[PBEsol] WNi(110) surface [P4/mmm], 5.6 Å film (remark: doubtful): density of states within about 0.2 eV of the Fermi level = 1.047 states/eV per atom
[PBE] NiCoSi₂As₂(11-20) surface [R3m], 6.1 Å film: density of states within about 0.2 eV of the Fermi level = 0.595 states/eV per atom
[r²SCAN] Hf2TeSO10 [Pmc21] (remark: doubtful: it includes the strain energy of another functional's geometry): energy of mixing from HfSO5 and HfTeO5 in the Pnma structure = 40.60 meV/atom
[PBEsol] Ta₂HfC₃ [P-3m1], V_Ta⁰, 24-atom cell: density of states within about 0.4 eV of the Fermi level = 0.253 states/eV per atom
[PBE] ordered AgGaS₁.₅Te₀.₂₅Se₀.₂₅ [P1]: volume = 24 Å³ per atom
[PBE] Sn2BiSb3Te8 [Pm]: formation energy = -0.1 eV per atom
[HSE06@PBE] theta-Al₂O₃(100) surface [C2/m], 5.8 Å film: calculated band gap = 6.0 eV; vs observed: bulk Al2O3 (θ, C2/m): band gap 7.4 eV
[PBEsol] Sr2HfTiO6 [I4/m] (remark: doubtful): lowest optical phonon at the zone centre (negative if imaginary) = -26.48 cm⁻¹
[EAM (force field)] NiCo₂Fe₃(100) surface [Cmmm], 7.8 Å film: surface energy = 1.7 J/m²
[rev-vdW-DF2] alpha-GeSe [Pnma], two-dimensional crystal, 3 layers: ionization energy = 4.7 eV; vs observed: GeSe (orthorhombic (GeS-type, Pnma)): ionisation energy 5.47 eV (photoemission)
[vdW-DF-C09] Mo2Te3S [Cm], sheet, 2 layers (remark: doubtful): ionization energy = 5.3 eV
[PBEsol] AlIn2GaAs2Sb2 [Pmm2]: lattice constant a = 4.292 Å, lattice constant b = 8.680 Å, lattice constant c = 6.114 Å
[PBEsol] InAs, (110) film, about 9 Å thick, with P for the outermost As: electron affinity = 4.2 eV
[optB88-vdW] GeSb2Se4 [R3m], sheet, 1 layer (remark: doubtful): electron affinity = 5.1 eV
[PBEsol] rock-salt MgO, V_O⁰, 54-atom cell, Mg-rich: formation energy = 1.3 eV
[PBE+D3(BJ)] ordered In₀.₅Ga₀.₅Se [R3m], two-dimensional crystal, 1 layer (remark: doubtful): electron affinity = 4.2 eV
[SevenNet-0 (machine-learned potential)] ordered In₀.₂₅Ga₀.₇₅P(11-20) surface [P3m1], 4.0 Å film: surface energy = 0.5 J/m²
[PBEsol] Zr4CN [Cmmm]: formation energy = -1.0 eV per atom
[r²SCAN+D3(BJ)-ATM] AlAsN₂O(010) surface [Cc], 5.8 Å film: ionization energy = 6.4 eV
[PBE+D3(BJ)] ordered Zr₀.₅Ti₀.₅SeTe [Pm]: mean spacing of the layers = 6.251 Å
[PBEsol+U] VTaO₅(010) surface [P2₁/m], 9.3 Å film: surface energy = 0.8 J/m²
[PBEsol] NiSi [Pmmn], (010) surface, 14.6 Å film: work function = 4.9 eV; vs observed: NiSi (Pnma): work function 4.84 eV
[MACE-MPA-0 (machine-learned potential)] LiYHfZr [P3m1], neutral Li-on-Zr antisite, 36-atom cell, from the pure elements: formation energy = 0.8 eV
[PBEsol] rock-salt ZrN [Fm-3m], O_N, 1 in 16: density of states within about 0.4 eV of the Fermi level = 0.320 states/eV per atom
[PBE+D3(BJ)] InS [P63/mmc], sheet, 1 layer: mean distance to the nearest neighbour = 2.533 Å, height between the outermost atoms = 5.190 Å, lattice constant a = 3.867 Å
[r²SCAN] ordered Mg₀.₅Zn₀.₅O(110) surface [P4/mmm], 12.6 Å film (remark: doubtful: it includes the strain energy of another functional's geometry): surface energy = 0.9 J/m²
[PBEsol] ZrSc₂CaO₆ [P2₁/c]: calculated smallest direct gap = 3.264 eV
[PBEsol] Ta2CrSi6 [C222], (001) surface, 12.9 Å film (remark: doubtful): mean distance to the nearest neighbour = 2.490 Å, distance between the film's outermost nuclei = 10.71 Å, shortest distance between two atoms = 2.437 Å
[optB88-vdW] 3R-Nb₂CS₂, two-dimensional crystal, 3 layers: density of states within about 0.2 eV of the Fermi level = 0.309 states/eV per atom
[PBE] ZrHf₅N₆(100) surface [C2/m], 4.8 Å film: mean distance to the nearest neighbour = 2.168 Å, distance between the film's outermost nuclei = 3.142 Å, shortest distance between two atoms = 2.135 Å
[MACE-MPA-0 (machine-learned potential)] In4Al2B2Sb3As5 [Amm2]: shear modulus (Hill average) = 19.38 GPa, Young's modulus (Hill average) = 52.05 GPa, highest zone-centre vibration of the computed cell = 397.8 cm⁻¹, energy of mixing from In2AlBSb4 and In2AlBAs4 in the Pmm2 structure = -1.868 meV/atom, Poisson's ratio (Hill average) = 0.343, Vickers hardness (empirical estimate) = 2.927 GPa
[PBE] ZrSiC₂ [R3m]: volume = 13 Å³ per atom